First-principles data

Ag$_5$Au$_2$ (space group C2/m, no. 12) / EAM (force field) / atomic volume: 17 Å3/atom
SC16 GaAs (space group Pa-3) / GGA-PBEsol / atomic volume: 21 Å3/atom; vs measured: GaAs (F-43m): volume = 22.59 Å³/atom (diffraction)
NbNi3 (space group P63/mmc) / PET-OMat-S (machine-learned potential) / atomic volume: 12 Å3/atom; vs measured: NbNi3 (Pmmn): volume = 12.32 Å³/atom (diffraction)
Co$_4$NiCu$_2$ (space group C2/m, no. 12) / HSE (remark: doubtful) / atomic volume: 12 Å3/atom